| compound | space group | system | method | remark | result | measured |
|---|---|---|---|---|---|---|
| C4H4I2 | P-1 | - | r2SCAN+D3(BJ) | - | theoretical Eg (direct) 2.985 eV | - |
| MoWPt4Si6 | No. 6 | -3% (001) biaxial strain, out-of-plane dimension fixed | PBEsol | - | DOS near EF (about ±0.4 eV) 0.200 states/eV per atom; ΔE vs. the undeformed cell 46.33 meV per atom; ⟨σ∥⟩ (tension positive) -18.18 GPa | - |
| Bi2S3 | No. 56 | +1.6% biaxial strain parallel to (001) | PBEsol | - | average volume per atom 27.9 Å³/atom | unstrained Bi2S3 (Pnma): volume = 25.36 Å³/atom (diffraction) |
| ScNi2Si3 | No. 139 | +1% uniaxial strain parallel to [100] | PET-MAD-S 1.6 (machine-learned potential) | - | average volume per atom 14.1 Å³/atom | - |
| NbSnTe4 | - | ultrathin sheet | PBEsol | - | E_f -0.12 eV atom⁻¹ | - |
| Mn3FePt4 | P4/mmm | - | PET-OMat-S (machine-learned potential) | not the ground state | bulk modulus K 165 GPa | - |
| SnS | P-6m2 | - | r2SCAN | - | average volume per atom 24.5 Å³/atom | SnS (Pnma): volume = 24.19 Å³/atom (diffraction) |
| S | No. 63 | - | DSH | - | strong-absorption onset (α = 10 μm⁻¹) 2.662 eV; 589 nm reflectivity 26.56 %; 589 nm refractive index 3.127; k (589 nm) 0.001; 193 nm refractive index 1.219; k (193 nm) 0.235 | S (Fddd): refractive index = 2.038 (native sulphur) |
| Sr3GeS | Pm-3m | - | r2SCAN | - | density 3.489 g/cm³; avg. NN distance rNN 3.028 Å; a-axis length 5.593 Å; Ge-site bond length averaged over the 12 nearest neighbours 3.955 Å | - |
| SiSSe | No. 14 | -2% uniaxial strain parallel to [001] | GLLB-SC | doubtful | conduction-band effective mass 0.72 m_e | - |
| Ga3AsSeS2 | No. 8 | - | r2SCAN+rVV10 | - | Ga-site bond length averaged over the 2 nearest neighbours 2.690 Å | - |
| AgCu7 | No. 187 | under an applied pressure of 9 GPa | PBEsol | - | average volume per atom 12.5 Å³/atom | - |
| TiWPtCu | Pm | - | r2SCAN | - | d_avg (Pt site to first-shell neighbours) 2.791 Å | - |
| Cd4SSe2Te | No. 123 | under an applied pressure of 1.5 GPa | r2SCAN | - | average volume per atom 23.3 Å³/atom | - |
| SrGa2AsPO7 | No. 146 | constrained to the CaGa2AsPO7 lattice | HSE06 | - | avg. NN distance rNN 1.773 Å; Sr-site bond length averaged over the 6 nearest neighbours 2.532 Å | - |
| LiZrCoSi | No. 216 | constrained to the LiZrIrSi lattice | HSE06 | - | bulk modulus K 88 GPa | - |
| LiInGa4Se8 | No. 111 | - | HSE06 | - | theoretical energy gap 1.76 eV | - |
| RhPt5Ru4 | No. 123 | constrained to the RhPt5Cu4 lattice | HSE06 | doubtful | DOS near EF (about ±0.2 eV) 0.910 states/eV per atom | - |
| RuRh2Al3 | No. 123 | - | PET-OMat-S (machine-learned potential) | - | average volume per atom 13.5 Å³/atom | - |
| Ba2Cu3O5 | No. 65 | - | PBEsol | - | a-axis length 3.963 Å; lattice parameter b 19.39 Å; cell parameter along the c axis 3.809 Å; density 6.187 g/cm³; avg. NN distance rNN 2.070 Å | - |
| La2Pd4Al3Si | No. 115 | - | r2SCAN+SOC | - | average volume per atom 19.4 Å³/atom | - |
| Ta2TiMo9 | Immm | on the lattice of Hf2TiMo9 | r2SCAN | - | DOS near EF (about ±0.4 eV) 0.543 states/eV per atom | - |
| Fe2Pd9Bi | I4/mmm | at 2.5 GPa | SevenNet-0 (machine-learned potential) | not the ground state | average volume per atom 15.6 Å³/atom | - |
| HgMn6Se7 | No. 119 | - | PBEsol | - | DOS near EF (about ±0.4 eV) 0.434 states/eV per atom; spin polarization P close to the Fermi level -52.01 %; maximum spin magnetic moment on a single atom 4.300 Bohr magnetons | - |